DFT results

* Sn2PtS2Se4, free-standing 2D crystal, +3.2% in-plane biaxial strain: optB86b-vdW (remark: doubtful) EA 4.9 eV
* In2Ga2P3As in R3m, no. 160, -3% uniaxial strain parallel to [0001]: GFN1-xTB (tight binding) energy relative to the unstrained structure 7.220 meV/atom, uniaxial stress σ (positive in tension) -3.100 GPa
* InAlSb2 in P3m1, no. 156, -0.5% isotropic strain within the (0001) plane: GGA-PBEsol εzz (z normal to the (0001) plane) 0.259 %
* cubic perovskite PbSnO3, under an applied pressure of 3 GPa: GGA-PBE theoretical smallest direct gap 2.861 eV [measured: PbSnO3 (Fd-3m) at ambient pressure: band gap = 2.8 eV (powder, UV-vis diffuse reflectance)]
* MoB2 in P63/mmc, no. 194: PW91 density of states N(E) averaged over approximately EF ± 0.4 eV 0.296 states/eV per atom
* MgCd2ZnO4 in Pm, no. 6: revTPSS theoretical E_gap 0.5 eV
* YScInN3 in Imm2, no. 44: GGA-PBEsol static dielectric constant ε0 53
* IrO2 in P42/mnm, no. 136: GGA-PBEsol density of states N(E) averaged over approximately EF ± 0.2 eV 0.471 states/eV per atom
* Sr2ZrRuO6 in P4/mmm, no. 123, under an applied pressure of 4 GPa: GGA-PBE volume strain εV -2.460 %
* HfZrMo2O8 in C222: GGA-PBE net spin moment 0.3 μB/atom
* CdZnO2 in P3m1, +4.5% shear strain between [0001] and [1-100]: DFT-LDA (remark: doubtful: it includes the strain energy of another functional's geometry) energy relative to the unstrained structure 2.314 meV/atom
* ScAlN2 in P4/mmm, no. 123, -1.6% isotropic strain within the (110) plane: r2SCAN meta-GGA (remark: without LO-TO splitting) maximum zone-center phonon frequency (no LO-TO splitting) 691 1/cm
* BaZnNF in P4/nmm, no. 129: GGA-PBE Hill-averaged shear modulus GH 23.50 GPa, modulus of elasticity (Hill average) 63.42 GPa, elastic stiffness c11 104.0 GPa, elastic stiffness c12 53.83 GPa, elastic stiffness c13 44.55 GPa
* TiAs in Fm-3m, no. 225: MACE-MPA-0 (machine-learned potential) isotropic aggregate VP 5.878 km s⁻¹, polycrystalline shear wave velocity 3.450 km s⁻¹, θD from elastic constants 443.4 K
* sphalerite-type CdTe, -0.5% uniaxial strain parallel to [111]: WC atomic volume 34 Å³/atom [measured: unstrained CdTe (F-43m): volume = 34.01 Å³/atom (diffraction)]
* manganite (HMnO2), under an applied pressure of 16 GPa: MS2 theoretical smallest direct gap 1.228 eV